DFT results

compound	symmetry	system	functional	remark	result	measured
AlSb	F-43m	-	GGA-PBE	-	G_Hill 28.93 GPa; Young's modulus E in the Hill approximation 72.67 GPa; single-crystal elastic constant C11 77.06 GPa; single-crystal elastic constant C12 35.94 GPa; single-crystal elastic constant C44 36.36 GPa; Poisson's ratio (Hill) 0.256	shear modulus 32.5 GPa (isotropic average), Young's modulus 83 GPa (polycrystal, 298 K), C11 89.4 GPa (300 K), C12 44.3 GPa (cubic ZnS structure), C44 41.5 GPa (single crystal, 298 K, adiabatic), Poisson's ratio 0.268 (isotropic average of measured elastic constants)
InPd3	-	(100)-oriented film, about 8 Å thick ({110} on the underlying tetragonal axes), with Tl for the outermost In	GGA-PBEsol	-	WF 4.70 eV	-
Sn2Ge2S3Te	Pm	sheet, 2 layers	rev-vdW-DF2	doubtful: the gap is so narrow that the bands may be inverted	directional harmonic mean hole mass ⟨1/m_h*⟩⁻¹ 0.361 m_0	-
Al2InP3(010)	Imm2	17.8 Å film	GGA-PBEsol	-	surface energy σ 0.99 J m-2	-
ZnMg2Si2(001)	P2/c	6.7 Å film	r2SCAN meta-GGA	-	calculated band gap 0.00 eV	-
MoNb	Cmm2	-	PET-MAD-S 1.6 (machine-learned potential)	-	bulk elastic modulus 147 GPa	-
GeBiTe2(110)	P2/m	9.2 Å film	PET-MAD-S 1.6 (machine-learned potential)	-	surface energy σ 0.15 J m-2	-
WCrSi4	C2/m	-	GGA-PBEsol	-	volume 12.6 Å³/atom	-
Hg2K	-	(110)-oriented film, about 9 Å thick	r2SCAN meta-GGA	doubtful	mean density of states in a window of roughly ±0.2 eV centred on E_F 0.377 states/eV per atom	-
ordered In0.6Al0.4P0.6As0.4	Cm	-	GGA-PBE	-	calculated band gap 0.84 eV	-
Sr2TiSnO6	I4/m	(100) surface, 5.6 Å film	GGA-PBEsol	-	surface energy σ 0.99 J m-2	-
Ca2Si2As2PBr3	Cm	-	GGA-PBEsol	-	mean nearest-neighbour (NN) separation for arsenic 2.395 Å; mean nearest-neighbour (NN) separation for phosphorus 2.181 Å	-